According to HSE06 hybrid DFT, Cs<sub>3</sub>ClI<sub>2</sub> (P-3m1) has a mean atomic volume of 53.8 Å^3/atom. At the r2SCAN meta-GGA level, TaRhZn<sub>2</sub> (P4mm) shows a mean atomic volume of 14.8 Å^3/atom. According to vdW-DF3-opt2, Na2LaScSeS3 (Pm) (+2% biaxial strain in the (010) plane) has a mean atomic volume of 23.9 Å^3/atom. According to r2SCAN meta-GGA, Cd<sub>3</sub>Pt<sub>4</sub>Cu (I4/mmm) has a mean atomic volume of 16.1 Å^3/atom. At the DFT (PBEsol) level, HfZn<sub>2</sub>Ge (P4/mmm) shows a mean atomic volume of 15.8 Å^3/atom. According to DFT-LDA, Be<sub>2</sub>CuGaTe<sub>4</sub> (I-42m) has a mean atomic volume of 23.6 Å^3/atom. At the r²SCAN-L level, ZrNbRuC (P-6m2) shows a mean atomic volume of 14.7 Å^3/atom. According to rev-vdW-DF2, dihafnium sulfide (Hf<sub>2</sub>S) (P6<sub>3</sub>/mmc) ((0001) in-plane biaxial strain of -1.5%) has a mean atomic volume of 18.8 Å^3/atom. According to rev-vdW-DF2, lithium iodide (LiI) (P-3m1) has a mean atomic volume of 32.7 Å^3/atom. In experiments on LiI (Fm-3m), the volume is 27.00 Å³/atom (diffraction). At the r2SCAN meta-GGA level, NaSr<sub>2</sub>InI<sub>2</sub>Br<sub>4</sub> (P1) (pressure: 0.5 GPa) shows a mean atomic volume of 38.4 Å^3/atom. According to DFT (PBEsol), ordered In<sub>0.25</sub>Al<sub>0.75</sub>P<sub>0.5</sub>As<sub>0.5</sub> (Cm) has a mean atomic volume of 22.8 Å^3/atom. At the PET-OMat-S (machine-learned potential) level, CsRbHCl (R3m) ((0001) in-plane biaxial strain of +0.8%) shows a mean atomic volume of 36.2 Å^3/atom. According to PET-OMat-S (machine-learned potential), corundum V2O3 (R-3c) (-2% biaxial strain in the (11-20) plane) (remark: doubtful: it relaxed to a cell whose proportions differ from the given one's by over 8%) has a mean atomic volume of 10.5 Å^3/atom. Experimentally, unstrained V2O3 (R-3c) has a volume of 9.86 Å³/atom (diffraction). According to HSE12s, BaPdCuGa (R3m) has a mean atomic volume of 23.9 Å^3/atom. According to DFT (PBEsol), Ti<sub>3</sub>W (Immm) has a mean atomic volume of 16.2 Å^3/atom. At the DFT (PBEsol) level, beta-wolfram ((001) in-plane biaxial strain of +1.5%) shows a mean atomic volume of 16.3 Å^3/atom. Experiment gives unstrained W (Pm-3n) a volume of 16.42 Å³/atom (diffraction).